DFT results

GW (G₀W₀@r2SCAN) run on C14H4Se12 [P-1], on the lattice of C14H4S12 finished: calculated band gap = 1.66 eV
PBEsol+D3(BJ) run on NaAg2AlF6 [Fm-3m], at 3 GPa finished: calculated band gap = 2.02 eV
HSEsol run on rhombohedral ordered AlAs0.75Sb0.25 [R3m], uniaxial [0001] strain of +2% finished: calculated band gap = 1.07 eV
PBEsol run on tetragonal ordered ScHf0.5Zr1.5Zn3 [I4mm], (001) biaxial strain, ε∥ = +2%, ε⊥ = 0 finished: calculated band gap = 0.00 eV
PBEsol run on RbPbP [P63mc] finished: calculated band gap = 0.55 eV
HISS run on RuGe2 [Cmce] finished: calculated band gap = 0.00 eV
HSE06 run on Co2Pd2Pt [I4mm] finished: calculated band gap = 0.00 eV
HSE06 run on Ba4Ni [Pm-3m] finished: calculated band gap = 0.00 eV
r2SCAN+rVV10 run on rhombohedral NaBiS2 (sodium bismuth disulfide) [R-3m], R-3m starting geometry finished: calculated band gap = 1.82 eV [expt.: NaBiS2 (alloy, Fm-3m): band gap 1.4 eV (nanostructure, optical absorption)]
PBEsol run on tetragonal Cu2CdGeTe4 [I-4], -1.5% equibiaxial strain in (001) finished: calculated band gap = 0.00 eV
r²SCAN run on In3GaTe3Se [Cm], +1.5% uniaxial strain along [010], other dimensions held finished: calculated band gap = 0.00 eV
sX-LDA run on W2HfS5Te [P3m1] finished: calculated band gap = 0.00 eV